Computed values

Q: What does DFT (LDA) give for a neutral missing C atom in CSc2 (space group R-3m, rhombohedral) (calculated in a cell of 36 atoms) (remark: doubtful: the average over energy may be far from the value at the Fermi level itself, and can even change the other way)?
A: The electronic DOS in a window of about ±0.4 eV centered on the Fermi energy is 0.836 states/eV per atom.

Q: What does MS-B86bl give for Ba8Ca (space group I4/mmm, tetragonal) (remark: doubtful: it includes the strain energy of another functional's geometry)?
A: The formation energy from the elements is 0.0 eV per atom.

Task: estimate the DFT-PBEsol result for Ba2MnO4S2U (space group I4/mmm, tetragonal).
Answer: magnetic moment 0.5 μ_B/atom

Q: What does RS-DDH give for a substitutional Hf impurity at the Sc site in monoclinic wolframite NbO4Sc (1/4 substitution)?
A: The computed widest DOS gap near the Fermi level E_F is 3.826 eV, the computed energy gap between occupied and unoccupied states is 1.135 eV, the cell spin magnetic moment is 1 μ_B and the max. atomic spin moment m_s is 0.515 μ_B.
Experiment gives undoped NbO4Sc (monoclinic wolframite-type, P2/c) a band gap of 4.8 eV (powder, UV-vis diffuse reflectance).